Calculated properties

formula	space group	method	volume [Å³ per atom]	lab value
ScTaO4	P-1	DFT (PBEsol)	10.8	-
orthorhombic Sr₃ZrHf₂O₉	Cmmm	MACE-MPA-0 (machine-learned potential)	14.4	-
monoclinic Cd₂P₃I	C2/c	PET-OMAD-S+D3(BJ) (machine-learned potential)	22.3	Cd2P3I (Cc): volume = 23.74 Å³/atom (diffraction)
ScSbSe2Te	R3m	MACE-MPA-0+D3(BJ) (machine-learned potential)	26.2	-